Crystal, Space group, Theory, K0 [GPa], measured
AlSc2Cu3O6, "P6322, hexagonal", r²SCAN, 161, -
Al9Ir3Lu2, "Cmcm, orthorhombic", r²SCAN, 145, -
zirconium(IV) nitride (Zr3N4), "Cmcm, orthorhombic", r²SCAN, 234, "Zr3N4 (cubic (c-Zr3N4), I-43d): bulk modulus = 219 GPa"
LiYO2, Pnma, r²SCAN, 126, -
BiZnO3, R3, r²SCAN, 131, -
Zr4SrSbN2, "Cmcm, orthorhombic", r²SCAN, 97, -
bismuth oxide (Bi2O3), "Pa-3, cubic", r²SCAN, 38, "Bi2O3 (alpha, monoclinic, P21/c): bulk modulus = 85.4 GPa (powder, 300 K, high-pressure synchrotron XRD)"
LaPt2Ga4, I4/mmm, r2SCAN+rVV10, 94, -
Hf2Ge8TaMoF32, "P-1, triclinic", r2SCAN+rVV10, 23, -
Zr2Sc2Ba4O11, "P4/mmm, tetragonal", r²SCAN, 135, -
ScPd7, Fm-3m, r²SCAN, 173, -
Mg2SbI, "I-42d, tetragonal", r2SCAN+rVV10, 27, -
Nb5La6SiO24, "P-1, triclinic", r²SCAN, 115, -
Ga3CuSe5, "C222, orthorhombic", r2SCAN+rVV10, 50, -
Cu2Gd3CsO6, "R-3m, rhombohedral", r2SCAN+U+rVV10, 105, -
Hf2SiC, "P63/mmc, hexagonal", r²SCAN, 172, -
cesium metatitanate (Cs2TiO3), "Cmcm, orthorhombic", r²SCAN, 50, -
Zr3CeC2N2, "P63mc, hexagonal", r²SCAN, 208, -
Sn2Ni12WTe2, "Amm2, orthorhombic", GGA-PBEsol, 89, -
Nb4RbO10, "C2/m, monoclinic", r²SCAN, 31, -
Al17Lu4Gd8Si3O45N3, "P1, triclinic", r²SCAN, 189, -
half-Heusler HfIrAs, F-43m, r²SCAN, 178, -
Be2ZnN2, "R-3m, rhombohedral", r²SCAN, 171, -
Mn2AsTe, "P-6m2, hexagonal", r²SCAN, 64, -